DFT results

Crystal, Symmetry, observed, Theory, Volume per atom [Å3/atom]
CoSnF7, "Cmcm, #63", -, r2SCAN+U, 13.4
inverse spinel magnesium orthostannate, "Imma, #74", -, DFT (r2SCAN), 11.5
Sr3Yb2F10, "I4/mmm, #139", -, DFT (r2SCAN), 15.4
SiH3I, "P21/c, #14", volume 19.59 Å³/atom (diffraction), r2SCAN+D3, 19.3